{"formula": "VW3", "sg": "Cmmm", "xc": "GGA-PBEsol", "V/N [Å³ per atom]": 15}
{"formula": "HgCdO2", "sg": "Pmmn", "xc": "r2SCAN+D3(BJ)", "V/N [Å³ per atom]": 14, "measured": "HgCdO2 (C2/m): volume 15.04 Å³/atom (diffraction)"}
{"formula": "HgZn2AsI3", "sg": "Pm", "xc": "HSE", "V/N [Å³ per atom]": 35}
{"formula": "Cu3Au-type Ir3Ta", "case": "at 6 GPa", "xc": "r²SCAN", "V/N [Å³ per atom]": 15, "measured": "Ir3Ta (Pm-3m) at ambient pressure: volume 14.67 Å³/atom (diffraction)"}
{"formula": "wurtzite CdS", "sg": "P63mc", "xc": "GGA-PBEsol", "V/N [Å³ per atom]": 25, "measured": "volume 25.12 Å³/atom (diffraction)"}
{"formula": "CoCr2", "sg": "Fd-3m", "case": "-1% biaxial strain in the (111) plane", "xc": "MEAM (force field)", "V/N [Å³ per atom]": 13}
{"formula": "Sn7Si5C2", "sg": "R3m", "xc": "HSE", "V/N [Å³ per atom]": 23}
{"formula": "Cu3Ag2Pt", "sg": "P2/m", "xc": "HISS", "V/N [Å³ per atom]": 14}
{"formula": "Sc2Ge", "sg": "P4/nmm", "xc": "GGA-PBEsol", "V/N [Å³ per atom]": 20}
{"formula": "LaTlSSe", "sg": "P-6m2", "xc": "optB88-vdW", "V/N [Å³ per atom]": 31}
{"formula": "Li2Ca2SbBi", "sg": "P-6m2", "xc": "GGA-PBEsol", "V/N [Å³ per atom]": 25}
{"formula": "tristrontium aluminate", "sg": "I4/mmm", "xc": "MACE-MPA-0 (machine-learned potential)", "V/N [Å³ per atom]": 13}
{"formula": "In2Ga3As4Sb", "sg": "Cm", "xc": "MACE-MPA-0 (machine-learned potential)", "V/N [Å³ per atom]": 27}
{"formula": "AlZn2MgCa", "sg": "I-4m2", "xc": "SOGGA", "V/N [Å³ per atom]": 20}
{"formula": "InAgTe2O8", "sg": "C2/m", "case": "+3% biaxial strain in the (001) plane", "xc": "r2SCAN+SOC", "remark": "doubtful: it relaxed to a cell whose proportions differ from the given one's by over 8%", "V/N [Å³ per atom]": 16}
{"formula": "c-boron arsenide", "case": "-1% uniaxial strain along [001]", "xc": "GFN1-xTB (tight binding)", "V/N [Å³ per atom]": 13, "measured": "unstrained BAs (F-43m): volume 13.63 Å³/atom (diffraction)"}
{"formula": "Al4AsSbBi2", "sg": "P2/m", "case": "at 1.5 GPa", "xc": "HSE", "V/N [Å³ per atom]": 23}
{"formula": "AlSiS", "sg": "R-3m", "case": "+1.5% biaxial strain in the (0001) plane", "xc": "r2SCAN+D3(BJ)", "V/N [Å³ per atom]": 22}
{"formula": "Al2GaScN4", "sg": "P3m1", "case": "-1% uniaxial strain along [0001]", "xc": "PET-OMat-S (machine-learned potential)", "V/N [Å³ per atom]": 12}
{"formula": "NaGeSb", "sg": "P6_3mc", "xc": "r2SCAN-L", "V/N [Å³ per atom]": 28}
{"formula": "AlIn3Sb3As", "sg": "Pmm2", "xc": "MACE-MPA-0 (machine-learned potential)", "V/N [Å³ per atom]": 33}
{"formula": "IrAl5", "sg": "Pmmm", "xc": "GGA-PBEsol", "V/N [Å³ per atom]": 15}
{"formula": "Ag3Sb", "sg": "Pmmn", "xc": "MS0", "V/N [Å³ per atom]": 19, "measured": "volume 19.03 Å³/atom (diffraction)"}
{"formula": "InTaF6", "sg": "R-3m", "xc": "SevenNet-l3i5 (machine-learned potential)", "V/N [Å³ per atom]": 18}